{"compound": "fcc niobium metal", "method": "MACE-MPA-0 (machine-learned potential)", "cell volume per atom [Å³ per atom]": 18.8, "measured": "Nb (Im-3m): volume = 17.98 Å³/atom (diffraction)"}
{"compound": "SnGe", "space_group": "F-43m", "system": "-1.5% biaxial strain in the (001) plane", "method": "DFT-LDA", "cell volume per atom [Å³ per atom]": 26.8}
{"compound": "Nb2CAs MAX phase", "space_group": "P63/mmc", "method": "DFT (PBEsol)", "cell volume per atom [Å³ per atom]": 14.0}
{"compound": "LuNbO2", "space_group": "R-3m, #166", "method": "DFT (PBEsol)", "cell volume per atom [Å³ per atom]": 11.5}
{"compound": "ordered PbS0.2Te0.8", "space_group": "I4/mmm, #139", "system": "at p = 3 GPa", "method": "DFT (PBE)", "cell volume per atom [Å³ per atom]": 31.8}
{"compound": "rock-salt hafnium mononitride", "space_group": "Fm-3m, #225", "method": "PET-OMat-S (machine-learned potential)", "cell volume per atom [Å³ per atom]": 11.6, "measured": "volume = 11.53 Å³/atom (diffraction)"}
{"compound": "Ba3GeO5", "space_group": "I4/mcm", "system": "+0.5% biaxial strain in the (001) plane", "method": "rigid-ion Morse (force field)", "cell volume per atom [Å³ per atom]": 17.7}
{"compound": "Ni3SSe2", "space_group": "P3m1, #156", "method": "SevenNet-l3i5 (machine-learned potential)", "cell volume per atom [Å³ per atom]": 17.0}
{"compound": "Bi2S3", "space_group": "R-3m", "method": "PET-OMat-S+D3(BJ) (machine-learned potential)", "cell volume per atom [Å³ per atom]": 25.5, "measured": "Bi2S3 (Pnma): volume = 25.11 Å³/atom (diffraction)"}
{"compound": "Ag3LiS4Zn2", "space_group": "Imm2, #44", "system": "at p = 5 GPa", "method": "DFT (PBEsol)", "cell volume per atom [Å³ per atom]": 17.2}
{"compound": "Cr3Na2NiO8", "space_group": "R-3m, #166", "method": "PBE+U", "cell volume per atom [Å³ per atom]": 11.5}
{"compound": "BGaNSb", "space_group": "P-6m2, #187", "method": "PBE+D3(BJ)", "cell volume per atom [Å³ per atom]": 17.2}
{"compound": "sodium ferrite (NaFeO2)", "space_group": "C2/m, #12", "system": "-2% uniaxial deformation along [001]", "method": "r2SCAN meta-GGA", "cell volume per atom [Å³ per atom]": 10.3, "measured": "unstrained NaFeO2 (Pna21): volume = 13.60 Å³/atom (diffraction)"}
{"compound": "SnSi3O8", "space_group": "C2/m", "method": "rigid-ion Morse (force field)", "cell volume per atom [Å³ per atom]": 9.2}
{"compound": "2H-tin(IV) sulfide", "space_group": "P-3m1, #164", "method": "PBE+rVV10L", "cell volume per atom [Å³ per atom]": 23.7}
{"compound": "ordered GeS0.5Te0.5", "space_group": "Cm, #8", "system": "under biaxial strain of -3% in the (100) plane", "method": "MACE-MPA-0 (machine-learned potential)", "cell volume per atom [Å³ per atom]": 24.6}